Simulation summary

C16 Zr2Ni [I4/mcm] / PET-OMAD-S (machine-learned potential) / mean atomic volume 17.7 Å^3/atom [observed: volume 18.32 Å³/atom (diffraction)]
tetragonal NiW [P4/mmm, tetragonal] / PBE / mean atomic volume 13.4 Å^3/atom
orthorhombic YLu2Fe3O9 [Cmc21, orthorhombic] / PBE+U / mean atomic volume 12.4 Å^3/atom
rhombohedral ordered Hf0.6Zr0.4C [R-3m, rhombohedral], uniaxial strain ∥ [0001]: +2% / PBE / mean atomic volume 12.7 Å^3/atom
NbW [Cmme] / PBEsol / mean atomic volume 16.5 Å^3/atom
hexagonal AuCo2Sn [P-6m2, hexagonal] / SevenNet-l3i5 (machine-learned potential) / mean atomic volume 17.1 Å^3/atom
rhombohedral InAlSe3 [R-3, rhombohedral] / WC / mean atomic volume 23.1 Å^3/atom
cubic tin selenide [F-43m, cubic] / LDA / mean atomic volume 35.6 Å^3/atom [observed: SnSe (Fm-3m): volume 27.27 Å³/atom (diffraction)]
Li3SrAlTe4 [P-43m], +1% biaxial strain in the (001) plane / PET-OMat-S (machine-learned potential) / mean atomic volume 32.2 Å^3/atom
HoMnBO4 [Pmc21] / PBE+U / mean atomic volume 12.2 Å^3/atom
tetragonal Ba2NiCrO6 [P4/mmm, tetragonal] / CHGNet 0.3.0 (machine-learned potential) (remark: doubtful: it relaxed to a cell whose proportions differ from the given one's by over 8%) / mean atomic volume 13.1 Å^3/atom
cubic Li2AgAl [F-43m, cubic] / rev-vdW-DF2 / mean atomic volume 15.6 Å^3/atom [observed: volume 16.00 Å³/atom (diffraction)]
Cd2SSe [P3m1] / WC / mean atomic volume 26.6 Å^3/atom
orthorhombic MnFePtPd [Pmmm, orthorhombic] / PBEsol / mean atomic volume 13.5 Å^3/atom
hexagonal TaMo5N6 [P-6m2, hexagonal] / vdW-DF-cx / mean atomic volume 10.2 Å^3/atom
tetragonal Fe2IrPd [P4/mmm, tetragonal], +1.6% (001) biaxial strain / PBE / mean atomic volume 13.8 Å^3/atom
trigonal ordered In0.5Ga0.5As [P3m1, trigonal] / PBE / mean atomic volume 26.7 Å^3/atom
In2Si2O7 [C2/m] / PET-MAD-S 1.6 (machine-learned potential) / mean atomic volume 12.0 Å^3/atom [observed: volume 11.89 Å³/atom (300 K, diffraction)]
hexagonal sodium bismuthide [P63/mmc, hexagonal] / CHGNet 0.3.0 (machine-learned potential) / mean atomic volume 32.7 Å^3/atom
hexagonal HfLu [P-6m2, hexagonal] / PBE / mean atomic volume 25.2 Å^3/atom
monoclinic SnHfSiO6 [P2, monoclinic] / LDA / mean atomic volume 19.6 Å^3/atom
ZrWSi2 [Pmmm], at 6 GPa / r2SCAN / mean atomic volume 15.5 Å^3/atom
orthorhombic indium niobate [Cmmm, orthorhombic] / PBEsol / mean atomic volume 12.3 Å^3/atom [observed: InNbO4 (P2/c): volume 11.96 Å³/atom (diffraction)]
orthorhombic HfZr2TiO8 [Pmm2, orthorhombic], P = 3 GPa / CHGNet 0.3.0 (machine-learned potential) / mean atomic volume 10.6 Å^3/atom
orthorhombic KNaNiF4 [Fmm2, orthorhombic], +2% (110) biaxial strain / PBE / mean atomic volume 14.8 Å^3/atom
tetragonal ScGeSbTe4 [I-4m2, tetragonal], +1.5% (001) biaxial strain / PET-OMAD-S (machine-learned potential) / mean atomic volume 30.2 Å^3/atom
trigonal Sc2AlN3 [P-3m1, trigonal] / SevenNet-0 (machine-learned potential) / mean atomic volume 10.5 Å^3/atom
monoclinic HfNb3S8 [C2/m, monoclinic] / PBE+D3(BJ) / mean atomic volume 19.0 Å^3/atom
Co3PdGeSi3 [R3], -1.2% uniaxial strain along [0001] / PBE / mean atomic volume 12.1 Å^3/atom
tetragonal Sr2PtTeO6 [I4/m, tetragonal], P = 6 GPa / PBE / mean atomic volume 13.4 Å^3/atom
LiNbS2 [P-6m2], -1.5% biaxial strain in the (0001) plane / PBEsol / mean atomic volume 15.3 Å^3/atom [observed: unstrained LiNbS2 (P63/mmc): volume 15.49 Å³/atom (diffraction)]
orthorhombic TiNbCu2 [Pmm2, orthorhombic], P = 4 GPa / PBE / mean atomic volume 14.5 Å^3/atom